Simulation summary

WC predicts that open-framework silicon (Si24) [Cmcm] (applied [010]–[001] shear of +2.25%) has a theoretical minimum direct energy gap of 0.508 eV. As measured, unstrained Si (Cmcm) has a smallest direct gap of 1.39 eV (powder, optical absorption edge). SCAN predicts that MnCr3Hf2 [R-3m] has a theoretical band gap E_g of 0.00 eV. DFT-PBEsol gives CaMgAg4 [F-43m] a B_0 of 76 GPa. HSE06+D3(BJ) predicts that Sn2ZrSe6 [C2/m] (with the lattice vectors of ZrSn2S6) (remark: doubtful) has a theoretical minimum direct energy gap of 0.832 eV. MVS predicts that ordered Sr0.5Ca0.5O2 [C2] has a hole effective mass (harmonic mean over directions) of 1.571 m0. HISS predicts that SrMgAg2 [R-3m] (remark: without LO-TO splitting) has a highest phonon wavenumber at q = 0 (without LO–TO splitting) of 236 cm⁻¹. rSCAN predicts that FeHfS2 [P-31m] (remark: not the ground state) has a magnetic moment per atom of 0.61 μB/atom. DFT (LDA) gives TaS (tantalum monosulfide) [P-6m2] an E_f of -0.99 eV atom⁻¹. DFT-HSE06 predicts that AgY2NaSe4 [P2/m] ([010] axis strained uniaxially by -2%) has a theoretical minimum direct energy gap of 2.699 eV, a total energy per atom referenced to zero strain of 2.641 meV per atom and a uniaxial stress σ (positive in tension) of -1.705 GPa. AM05 predicts that ZnAg2Sc3 [P4/mmm] (with the lattice vectors of Sc3Cu2Zn) has a DOS within ~0.2 eV of E_F of 0.836 states/eV per atom. r²SCAN+D3(BJ) predicts that TeP2O6F2 [P-3] (+1% biaxial strain in the (0001) plane, other dimensions held) (remark: without LO-TO splitting) has a highest phonon wavenumber at q = 0 (without LO–TO splitting) of 1067 cm⁻¹. GLLB-SC predicts that SnCaF6 [Fm-3m] (under 4 GPa) has a theoretical minimum direct energy gap of 10.90 eV.